[rev-vdW-DF2] TiOF2 in P4mm: volume = 14.5 Å³ per atom
[DFT (r2SCAN)] MoSi2-type Hf2Cu in I4/mmm: volume = 18.5 Å³ per atom; vs measured: volume = 18.64 Å³/atom (diffraction)
[r2SCAN+rVV10] BPO4 in P-43n: volume = 12.8 Å³ per atom; vs measured: BPO4 (P3121): volume = 9.48 Å³/atom (diffraction)
[DFT (r2SCAN)] MgGa2GeO6 in R3: volume = 9.6 Å³ per atom
[r2SCAN+rVV10] NaSi2P3 in Cc: volume = 20.2 Å³ per atom
[r2SCAN+rVV10] CsAuI2Br in I4/mmm: volume = 38.1 Å³ per atom
[optB86b-vdW] Sn(NH2)I in Immm: volume = 22.4 Å³ per atom
[r2SCANh] NaBaP in P-62m: volume = 28.5 Å³ per atom; vs measured: volume = 28.37 Å³/atom (diffraction)
[r2SCAN+rVV10] RaSrAs2 in P-62m: volume = 34.7 Å³ per atom
[DFT (r2SCAN)] Ta2MoC3 in P63/mmc: volume = 10.8 Å³ per atom
[DFT (r2SCAN)] Y5S7 in C2/m: volume = 22.9 Å³ per atom
[DFT (r2SCAN)] PtPb2 in I4/mcm: volume = 23.8 Å³ per atom